{"compound": "monoclinic Y5Ge2O12", "space_group": "C2/m", "method": "SevenNet-0 (machine-learned potential)", "atomic volume [Å³ per atom]": 13.1}
{"compound": "rhombohedral Mg2YAsO6", "space_group": "R3", "method": "GGA-PBEsol", "atomic volume [Å³ per atom]": 10.9}
{"compound": "trigonal W2TiMoSe8", "space_group": "P3m1", "method": "r²SCAN+rVV10", "atomic volume [Å³ per atom]": 21.1}
{"compound": "Ga4AlN2As3", "space_group": "Imm2", "method": "GGA-PBEsol", "atomic volume [Å³ per atom]": 17.2}
{"compound": "trigonal Nb6C5N", "space_group": "P-31m", "system": "-1.5% isotropic strain within the (0001) plane", "method": "r2SCAN meta-GGA", "atomic volume [Å³ per atom]": 10.9}
{"compound": "orthorhombic MgRuIn", "space_group": "Amm2", "system": "-1.2% isotropic strain within the (001) plane", "method": "HSE06 hybrid DFT", "atomic volume [Å³ per atom]": 16.6}
{"compound": "RhSeSO8", "space_group": "Cm", "method": "rev-vdW-DF2", "atomic volume [Å³ per atom]": 13.7}
{"compound": "CdV2O4", "space_group": "Cmcm", "method": "PET-OMat-S (machine-learned potential)", "remark": "not the ground state; doubtful: it relaxed to a cell whose proportions differ from the given one's by over 8%", "atomic volume [Å³ per atom]": 11.2, "expt.": "CdV2O4 (Fd-3m): volume 11.74 Å³/atom (diffraction)"}
{"compound": "orthorhombic Ca2AgSbS4", "space_group": "Imma", "system": "Imma configuration, 46% heteroatomic pairs", "method": "r2SCAN meta-GGA", "atomic volume [Å³ per atom]": 22.4}
{"compound": "monoclinic K2Cd2STeSe", "space_group": "Cm", "method": "MACE-MPA-0 (machine-learned potential)", "atomic volume [Å³ per atom]": 32.7}
{"compound": "trigonal AlB5N6", "space_group": "P3m1", "method": "GFN1-xTB (tight binding)", "atomic volume [Å³ per atom]": 6.8}
{"compound": "cubic Fe3Zn", "space_group": "Fm-3m", "method": "r2SCAN meta-GGA", "atomic volume [Å³ per atom]": 12.3}
{"compound": "rhombohedral Hg4Zn3Te7", "space_group": "R3m", "system": "R3m configuration, 14% heteroatomic pairs", "method": "GGA-PBEsol", "atomic volume [Å³ per atom]": 31.7}
{"compound": "trigonal Cr2BiTe6", "space_group": "P-31m", "system": "non-spin-polarized", "method": "GGA-PBEsol", "atomic volume [Å³ per atom]": 26.9}
{"compound": "orthorhombic CCl2F2", "space_group": "Fdd2", "system": "at p = 3 GPa", "method": "rev-vdW-DF2", "atomic volume [Å³ per atom]": 16.3}
{"compound": "B2 CoGa", "space_group": "Pm-3m", "system": "+1.2% uniaxial strain along [001]", "method": "GGA-PBEsol", "atomic volume [Å³ per atom]": 11.5, "expt.": "unstrained CoGa (Pm-3m): volume 11.98 Å³/atom (diffraction)"}